With GGA-PBE, we obtain for YCd4SbO4 (space group P4/mmm, No. 123) a density of 6.513 g/cm³, a mean distance to the nearest neighbour of 2.341 Å, a lattice constant a of 4.745 Å, a lattice constant c of 8.203 Å and a mean distance from the Sb site to its 8 nearest neighbours of 2.983 Å. With r²SCAN, we obtain for Ge3As4 (space group P63/m, No. 176) a density of 4.555 g/cm³, a mean distance to the nearest neighbour of 2.469 Å, a lattice constant a of 10.38 Å, a lattice constant c of 4.045 Å and a mean distance from the As site to its 3 nearest neighbours of 2.480 Å. Calculations on NaKTaNbO6 (space group R3, No. 146) with LDA yield a density of 5.935 g/cm³, a mean distance to the nearest neighbour of 2.058 Å, a lattice constant a of 5.540 Å, a lattice constant c of 13.64 Å and a mean distance from the K site to its 6 nearest neighbours of 2.692 Å. With r²SCAN, we obtain for strontium zirconium selenide (space group P63/mmc, No. 194) a density of 4.941 g/cm³, a mean distance to the nearest neighbour of 2.851 Å, a lattice constant a of 7.095 Å, a lattice constant c of 6.410 Å and a mean distance from the Sr site to its 12 nearest neighbours of 3.651 Å. Calculations on 2H-barium manganite (space group P63/mmc, No. 194) with GGA-PBEsol (remark: not the ground state) yield a density of 5.906 g/cm³, a mean distance to the nearest neighbour of 2.089 Å, a lattice constant a of 5.671 Å, a lattice constant c of 4.851 Å and a mean distance from the Mn site to its 6 nearest neighbours of 1.901 Å. In the lab, BaMnO3 (P63/mmc) shows a = 5.7, c = 4.816 Å (295 K, powder X-ray diffraction). In the lab, BaMnO3 (β, hexagonal, P63/mmc) shows a density of 6.07 g/cm³ (pycnometry). With GGA-PBEsol, we obtain for zinc-blende GaBi (space group F-43m) (+1% uniaxial strain along [110]) a density of 7.281 g/cm³, a mean distance to the nearest neighbour of 2.740 Å, a shortest distance from Bi to its first shell of neighbours of 2.740 Å, a longest distance from Bi to its first shell of neighbours of 2.746 Å and a mean transverse strain of -0.293 %. Calculations on GaScN2 (space group Pmc21, No. 26) with GGA-PBE yield a density of 4.513 g/cm³, a mean distance to the nearest neighbour of 2.003 Å, a lattice constant a of 3.383 Å, a lattice constant b of 5.944 Å, a lattice constant c of 5.223 Å and a mean distance from the Sc site to its 4 nearest neighbours of 2.105 Å. Calculations on bcc sodium with GGA-PBEsol yield a density of 1.053 g/cm³, a mean distance to the nearest neighbour of 3.612 Å, a lattice constant a of 4.170 Å and a mean distance from the Na site to its 8 nearest neighbours of 3.612 Å. In experiments on it, the density is 0.97 g/cm³ (bcc) and a = 4.24 Å (bcc). Calculations on Sn2S3Se (space group Pm, No. 6) with PBE+D3(BJ) yield a density of 4.921 g/cm³ and a mean distance to the nearest neighbour of 2.604 Å. With GGA-PBE, we obtain for Fe5Rh4Ir (space group P4/m, No. 83) a density of 10.75 g/cm³, a mean distance to the nearest neighbour of 2.604 Å, a lattice constant a of 6.730 Å, a lattice constant c of 3.013 Å and a mean distance from the Ir site to its 8 nearest neighbours of 2.607 Å. Calculations on cubic lead hafnate (space group Pm-3m, No. 221) with r²SCAN yield a density of 10.31 g/cm³, a mean distance to the nearest neighbour of 2.230 Å, a lattice constant a of 4.119 Å and a mean distance from the Hf site to its 6 nearest neighbours of 2.059 Å. With GGA-PBE, we obtain for Mo3Fe3GaGe (space group Pm, No. 6) a density of 8.897 g/cm³, a mean distance to the nearest neighbour of 2.598 Å, a lattice constant a of 5.354 Å, a lattice constant b of 4.398 Å, a lattice constant c of 5.417 Å and a β of the conventional cell of 119.0 °. With GGA-PBEsol, we obtain for Ga5YN6 (space group Cm, No. 8) a density of 5.848 g/cm³, a mean distance to the nearest neighbour of 1.962 Å, a lattice constant a of 12.01 Å, a lattice constant b of 3.276 Å, a lattice constant c of 7.782 Å and a β of the conventional cell of 104.7 °. Calculations on ilmenite-type SnMnO3 (space group R-3) with GGA-PBEsol yield a density of 6.163 g/cm³, a mean distance to the nearest neighbour of 2.064 Å, a lattice constant a of 5.360 Å, a lattice constant c of 14.40 Å and a mean distance from the Sn site to its 6 nearest neighbours of 2.098 Å. Measurements on it find a = 5.359, c = 14.505 Å (diffraction). With GGA-PBEsol, we obtain for Na3Hg (space group I4/mmm, No. 139) a density of 4.091 g/cm³, a mean distance to the nearest neighbour of 3.288 Å, a lattice constant a of 5.372 Å, a lattice constant c of 7.583 Å and a mean distance from the Na site to its 12 nearest neighbours of 3.457 Å. When Na3Hg (α, Na3As type, P63/mmc) is measured, the density is 3.56 g/cm³ (307 K, X-ray density from lattice parameters). With rev-vdW-DF2, we obtain for Ge2ScGaS5 (space group P3m1) a density of 3.894 g/cm³, a mean distance to the nearest neighbour of 2.553 Å, a lattice constant a of 3.711 Å, a lattice constant c of 15.03 Å and a mean distance from the S site to its first shell of neighbours of 2.611 Å.